When monoclinic HNaO (-1% uniaxial strain parallel to [100]) is calculated with GGA-PBE, the energy relative to the unstrained cell is 0.336 meV/atom and the uniaxial stress, positive in tension is -0.751 GPa.

When trigonal Al5GaP6 in P31m is calculated with DFT-LDA, the theoretical smallest direct gap is 1.960 eV.

When orthorhombic Cl4MnNa2 in Pbam (-1.5% uniaxial strain parallel to [001]) is calculated with SevenNet-l3i5 (machine-learned potential), the volume is 23 Å³ per atom. In experiments on unstrained Cl4MnNa2 (Pbam), the volume is 22.66 Å³/atom (diffraction).

We ran SevenNet-l3i5 (machine-learned potential) on B2 AlNi and found that its longitudinal speed of sound in a polycrystal is 6.140 km/s, its transverse speed of sound in a polycrystal is 2.765 km/s and its elastic Debye temperature is 405.3 K.

When rhombohedral LuRbSe2 in R-3m (+3% uniaxial strain parallel to [0001]) is calculated with GGA-PBE, the volume is 30 Å³ per atom. Experimentally, unstrained LuRbSe2 (R-3m) has a volume of 29.06 Å³/atom (153 K, diffraction).

When orthorhombic HILi2O in Pnma is calculated with r2SCAN meta-GGA, the volume is 19 Å³ per atom. In experiments on HILi2O (Pnma), the volume is 19.12 Å³/atom (diffraction).

We ran GGA-PBEsol on a sheet of NbMoS4 and found that its lattice constant a is 3.233 Å, its lattice constant b is 5.609 Å, its mean distance to the nearest neighbour is 2.409 Å and its height between the outermost atoms is 3.113 Å.

We ran PBEsol+D3 on trigonal ordered ZnSe0.5Te0.5 in P3m1 and found that its elastic constant C13 is 36.62 GPa, its elastic constant C33 is 120.7 GPa, its elastic constant C44 is 20.65 GPa, its Poisson's ratio (Hill average) is 0.319, its longitudinal speed of sound in a polycrystal is 4.062 km/s and its transverse speed of sound in a polycrystal is 2.096 km/s.

When TaNb2C3 in P-3m1 is calculated with GGA-PBE, the density of states within about 0.2 eV of the Fermi level is 0.344 states/eV per atom.

When Pb2Se2VO8Cl in P21 (+2.25% shear strain between [010] and [100]) is calculated with r2SCAN meta-GGA (remark: doubtful), the mean electron mass is 1.91 electron masses.

When a sheet of NiO2 (+1.5% biaxial strain in its plane) is calculated with GGA-PBEsol, the electron affinity is 6.8 eV.

We ran GGA-PBEsol on orthorhombic ordered Si3.5Ge1.5C2 in Imm2 ((001) plane strained biaxially by -3.6%) and found that its density of states within about 0.4 eV of the Fermi level is 0.174 states/eV per atom and its mean in-plane stress, positive in tension is -7.938 GPa.

When rhombohedral AlO3Sc in R3 is calculated with SevenNet-l3i5 (machine-learned potential), the bulk modulus is 160 GPa. In the lab, AlO3Sc (Pnma) shows a bulk modulus of 218 GPa (isothermal equation of state from diffraction to 5.2 GPa).

We ran GGA-PBEsol on Mg2GeSiN4 in Pc (at 10 GPa) (remark: without LO-TO splitting) and found that its top optical phonon is 924 cm⁻¹.

We ran HSE06@PBE on a nanosheet of S2W and found that its theoretical band gap is 2.3 eV.

We ran r2SCAN meta-GGA on face-centered cubic Pd and found that its density is 11.83 g/cm³, its mean distance to the nearest neighbour is 2.764 Å, its lattice constant a is 3.909 Å and its mean distance from the Pd site to its 12 nearest neighbours is 2.764 Å. Experiment gives it a density of 12.02 g/cm³ (cubic, 293 K) and a = 3.883 Å (fcc, 293 K).